Calculated properties

Compound; Space group; System; observed; Functional; Remark; Result
IrScSi3; I4mm; -; -; PBEsol+SOC; -; electronic DOS in a window of about ±0.2 eV centered on the Fermi energy 0.317 states/eV per atom
C2CuN2S2; C2/m; -; C2CuN2S2 (triclinic chain structure, P-1): band gap 1.3 eV (powder, diffuse reflectance); r2SCAN+rVV10; -; calculated VBM–CBM gap 0.00 eV
CdTlAs3O6; R3; -; -; DFT (PBEsol); doubtful; reciprocal of the direction-averaged inverse hole effective mass 1.165 m0
MoSnTi2; Ama2; -; -; DFT (PBEsol); without LO-TO splitting; maximum zone-center phonon frequency (no LO-TO splitting) 295 cm⁻¹
CdIr7; Fm-3m; -; -; HSE06 hybrid DFT; -; cell volume per atom 14.5 Å³/atom
AlW5; P4/mmm; -; -; HSE06 hybrid DFT; doubtful: it includes the strain energy of another functional's geometry; E_f 0.12 eV per atom
AlGa2PSb2; I-4m2; -; -; OFR2; -; E_f 0.09 eV per atom
Lu2NbPO8; P-42m; -; -; MACE-MPA-0+D3(BJ) (machine-learned potential); -; cell volume per atom 11.1 Å³/atom
MoTa2W3; Cmmm; -; -; MACE-MPA-0 (machine-learned potential); -; cell volume per atom 16.7 Å³/atom
HfOSc2W; P4/mmm; -; -; DFT (PBEsol); -; lowest ω_opt(Γ) (< 0 if imaginary) 111.6 cm⁻¹
SnPb2SiO8; Immm; -; -; r2SCAN meta-GGA; -; cell volume per atom 11.9 Å³/atom
Fe5Ga; C2/m; +2.4% [010] uniaxial strain, lateral dimensions fixed; -; PET-OMat-S (machine-learned potential); -; lowest ω_opt(Γ) (< 0 if imaginary) 121.7 cm⁻¹
Ba2Br3H3O3Sr; R3; -; -; r2SCAN+D4; -; calculated VBM–CBM gap 4.86 eV
Sn2Pb2SSe2Te; Pmm2; -; -; rev-vdW-DF2; -; E_f -0.50 eV per atom
Cd2MgS3; P-3m1; +1.5% equibiaxial strain in (0001); -; DFT-LDA; -; calculated VBM–CBM gap 0.68 eV
CdO3Sn; P2_1/m; -1.5% strain applied along the [010] axis; unstrained CdO3Sn (Pnma): optical gap 3.0 eV (at an unstated temperature); HSE06 hybrid DFT; -; calculated direct band gap 2.438 eV
Al2Ga2N3P; P3m1; biaxially strained by +1.6% in the (0001) plane, cell otherwise fixed; -; vdW-DF2; -; "electronic DOS in a window of about ±0.2 eV centered on the Fermi energy 0.052 states/eV per atom; total energy per atom referenced to zero strain 6.243 meV/atom; average in-plane stress (σ_xx + σ_yy)/2 (tensile > 0) 4.484 GPa"
FeB-type TiSi; Pnma; -0.5% biaxial strain in the (001) plane; -; r2SCAN meta-GGA; -; "electronic DOS in a window of about ±0.2 eV centered on the Fermi energy 0.276 states/eV per atom; total energy per atom referenced to zero strain 0.816 meV/atom; average in-plane stress (σ_xx + σ_yy)/2 (tensile > 0) -1.713 GPa"
P2SnZn; P-4m2; biaxially strained by +2% in the (001) plane, cell otherwise fixed; unstrained P2SnZn (I-42d): band gap 1.66 eV (298 K, direct); DFT-LDA; -; calculated VBM–CBM gap 0.23 eV
Zr2PtAu; P4/mmm; -; -; DFT-LDA; -; "electronic DOS in a window of about ±0.2 eV centered on the Fermi energy 0.989 states/eV per atom; mean Fermi velocity ⟨v_F⟩ 5.202 10⁵ m/s"
C2VW; Amm2; -; -; r2SCAN meta-GGA; -; "calculated density 10.91 g/cm3; average nearest-neighbour interatomic distance 2.140 Å; unit-cell edge length a 2.884 Å; cell length b 5.493 Å; length of lattice vector c 9.943 Å; average nearest-neighbor distance at the 6-coordinate V site 2.146 Å"
GePt2SiTi2; R3m; -; -; DFT (PBEsol); doubtful; "ε_∞ (isotropic average) 18.55; direction-averaged n(0) 4.307"
Cd4Se5Sn; I4/mmm; +1% strain applied along the [110] axis; -; DFT-LDA; -; "electronic DOS in a window of about ±0.2 eV centered on the Fermi energy 0.195 states/eV per atom; total energy per atom referenced to zero strain 0.676 meV/atom; axial stress under uniaxial loading (tensile positive) 0.981 GPa"
FeMoV2; Fm-3m; -; -; HSEsol; -; lowest ω_opt(Γ) (< 0 if imaginary) 243.3 cm⁻¹
AgBaKSe4V; I-4; -; -; DFT (PBEsol); -; "electronic DOS in a window of about ±0.2 eV centered on the Fermi energy 0.440 states/eV per atom; spin polarization around the Fermi energy 99.95 %; maximum local spin moment 0.971 Bohr magnetons"
La3S3Sc2Se3Y; Cm; lattice fixed to that of La3YLu2Se3S3; -; r2SCAN+SOC; -; calculated VBM–CBM gap 0.00 eV
La3STe2; P-3m1; -; -; DFT (PBEsol); -; "lowest ω_opt(Γ) (< 0 if imaginary) 79.82 cm⁻¹; ρ_ph(300 K) in the ab plane 36.87 μΩ·cm; ρ_c (phonon-limited, 300 K) 30.68 μΩ·cm; electron-phonon mass enhancement parameter λ 0.371; mean free path of electrons at 300 K 5.413 nm"
CaO3Sn; C2/m; -; -; r2SCANh+SOC; -; calculated direct band gap 3.818 eV
Cd2SeTe; I-42d; pressure: 1 GPa; -; MS1; -; cell volume per atom 31.3 Å³/atom
AlAsGaN; Pmn2_1; -; -; DFT (PBEsol); -; "aggregate shear-wave velocity V_S 3.448 km s⁻¹; Debye temperature from elastic wave velocities 458.3 K"
CuRbSeTe2; C2/c; -; -; SCAN+rVV10; -; calculated VBM–CBM gap 0.00 eV
BGa3N2P2; P-4m2; -; -; PET-OMAD-S (machine-learned potential); -; "lowest ω_opt(Γ) (< 0 if imaginary) 117.7 cm⁻¹; mean phonon thermal conductivity κ_ph at a temperature of 300 K 63.28 W/m·K; basal-plane (⊥ c) lattice thermal conductivity at T = 300 K 73.60 W/m·K; κ_ph ∥ c at 300 K 42.63 W/m·K; average lattice thermal conductivity of the isotopically pure crystal at 300 K 68.43 W/m·K"